Crystal, Space group, System, Theory, Result, expt.
GeSi5, Cm, under biaxial strain of +2.4% in the (001) plane, PBEsol, strain energy per atom 14.16 meV per atom; mean biaxial stress (tension positive) 4.175 GPa, -
WTiO4, C2/m, -, WC, density of states N(E) averaged over approximately EF ± 0.4 eV 0.182 states/eV per atom, -
tetragonal perovskite lead titanium oxide, -, -, HSE06, calculated Eg^dir 3.507 eV, -
Al3PAs2, P3m1, under biaxial strain of +1% in the (0001) plane, GFN1-xTB (tight binding), strain energy per atom 1.844 meV per atom; mean biaxial stress (tension positive) 1.347 GPa, -
platinum(IV) oxide, P63mc, -, PBE+D3(BJ), a-axis length 3.145 angstrom; lattice parameter c 8.442 angstrom; volumetric mass density 10.43 g cm⁻³; average nearest-neighbor distance 2.045 angstrom; smallest first-neighbour distance of platinum 2.045 angstrom; distance from Pt to its farthest first-shell neighbor 2.045 angstrom, "a = 3.1, c = 8.32 Å (powder); PtO2 (phase not stated): density = 10200 kg/m³, or 10.2 g/cm³ (298 K)"
PtW3, Cmmm, under an applied pressure of 4.5 GPa, r²SCAN, calculated bandgap 0.0 eV, -
vacancy-ordered double perovskite Rb2SnBr6, Fm-3m, -, PET-OMat-S (machine-learned potential), average volume per atom 37 Å^3/atom, -
AlNaTe2, I4/mcm, uniaxially strained by +4.5% along [100], SCAN, effective mass of electrons 0.31 m_e, -